Calculated properties

N5Ta2V (Cmcm) / DFT-r2SCAN / bulk modulus B0: 219 GPa
ISiY (P-3m1) / DFT-r2SCAN / bulk modulus B0: 23 GPa
Ge2N8Ti5 (Cmmm) / DFT-r2SCAN / bulk modulus B0: 257 GPa
Al2BeO6Si (P-1) / DFT-r2SCAN / bulk modulus B0: 212 GPa
CrH2O4V (Pm) / r²SCAN+rVV10 / bulk modulus B0: 115 GPa
As2Co2K (I4/mmm) / DFT-r2SCAN / bulk modulus B0: 53 GPa
Mg2N9Sc4Zr3 (Immm) / DFT-r2SCAN / bulk modulus B0: 214 GPa
NaBiS2 (sodium bismuth sulfide) (R-3m) / DFT-r2SCAN / bulk modulus B0: 45 GPa
Ba16Mn8O25 (P2) / r²SCAN+U / bulk modulus B0: 77 GPa
BiNiY (P63mc) / DFT-r2SCAN / bulk modulus B0: 86 GPa
FeSb2 (iron diantimonide) (Pnnm) / DFT-r2SCAN / bulk modulus B0: 82 GPa [experiment: bulk modulus 84 GPa (orthorhombic marcasite-type, high-pressure compression experiment)]
As2I2In2Zn (Pmn21) / r²SCAN+rVV10 / bulk modulus B0: 25 GPa
SrTe3O8 (P42/m) / r²SCAN+rVV10 / bulk modulus B0: 103 GPa
Co3Si7 (Im-3m) / DFT-r2SCAN / bulk modulus B0: 186 GPa
CuLi2S4V (P222) / DFT-r2SCAN / bulk modulus B0: 19 GPa
O2ScSeY (P3m1) / DFT-r2SCAN / bulk modulus B0: 125 GPa